{"formula": "orthorhombic TiGeO4", "sg": "Cmmm, #65", "case": "+1% (100) biaxial strain", "xc": "rigid-ion Morse (force field)", "total energy per atom referenced to zero strain [meV atom⁻¹]": 3.247, "mean in-plane stress σ∥ (positive = tensile) [GPa]": 5.144}
{"formula": "cristobalite-type aluminum phosphate", "sg": "I-4, #82", "xc": "PET-OMat-S (machine-learned potential)", "mean atomic volume [Å3/atom]": 16.1, "expt.": "AlPO4 (P3121): volume 12.89 Å³/atom (diffraction)"}